Computed values

Ag2Se (P212121)
functional: DFT (r2SCAN)
compression modulus: 66 GPa

Ta-Ni-Ga compound TaNiGa (P6̄m2, #187)
functional: MACE-MPA-0 (machine-learned potential)
compression modulus: 196 GPa

iridium cobalt silicide (IrCo₂Si₃) (P4/mmm, #123)
functional: DFT (LDA)
compression modulus: 263 GPa

Sc-Cu-Ga compound Sc₂CuGa (P4/mmm, #123)
functional: SG4
compression modulus: 92 GPa

Sr-Ni-Cu-Ga compound SrNiCuGa (R3m, #160)
functional: PET-OMat-S (machine-learned potential)
compression modulus: 59 GPa

lithium zirconium chloride (Li₂ZrCl₆) (R3̄, #148)
functional: rev-vdW-DF2
compression modulus: 19 GPa

MgCd3Hg2Se6 (P3m1)
functional: PET-OMAD-S (machine-learned potential)
compression modulus: 50 GPa

Pt6CuSb (Fm-3m)
functional: DFT-PBEsol
compression modulus: 239 GPa

zinc hafnium nitride (ZnHfN₂) (I4̄2d, #122)
functional: PET-MAD-S 1.6 (machine-learned potential)
compression modulus: 148 GPa

Hg₄ZnS₃Se₂ (R3m, #160)
functional: Stillinger-Weber (force field)
compression modulus: 66 GPa

V-Os compound V₂Os (P3̄m1, #164)
functional: SevenNet-l3i5 (machine-learned potential)
compression modulus: 269 GPa

Au₃NbS₃Te (R3m, #160)
functional: HISS
compression modulus: 34 GPa

magnesium germanium nitride (MgGeN₂) (R3̄m, #166)
functional: DFT-PBEsol
compression modulus: 198 GPa

TaNbW₂BC (P1, #1)
functional: PET-OMat-S (machine-learned potential)
compression modulus: 246 GPa

LaRuAs2 (R-3m)
functional: DFT (r2SCAN)
compression modulus: 112 GPa

Ti₄InO₂S (P6̄m2, #187)
functional: SevenNet-l3i5 (machine-learned potential)
compression modulus: 165 GPa

Li₂TeBr₆ (P3̄1m, #162)
functional: MACE-MPA-0+D3(BJ) (machine-learned potential)
compression modulus: 18 GPa

TiSnS₂Se₂ (P3̄m1, #164)
functional: rev-vdW-DF2
compression modulus: 35 GPa

Pd₃PtNi₄Ge₂Si₂ (I4mm, #107)
functional: MACE-MPA-0 (machine-learned potential)
compression modulus: 162 GPa

Ta-Rh compound TaRh (Pnma, #62)
functional: DFT-PBEsol
compression modulus: 242 GPa

Ta₅TiCN₅ (P3m1, #156)
functional: DFT-PBEsol
compression modulus: 334 GPa

Ag8CuNi (Cmmm)
functional: MACE-MPA-0 (machine-learned potential)
compression modulus: 91 GPa

LiNbO3-type magnesium titanate
functional: MACE-MPA-0 (machine-learned potential)
compression modulus: 155 GPa
experimental value: MgTiO3 (R-3): bulk modulus 161 GPa (single crystal, high-pressure single-crystal X-ray diffraction)

BiAlO₂S (P4mm, #99)
functional: BEEF-vdW
compression modulus: 106 GPa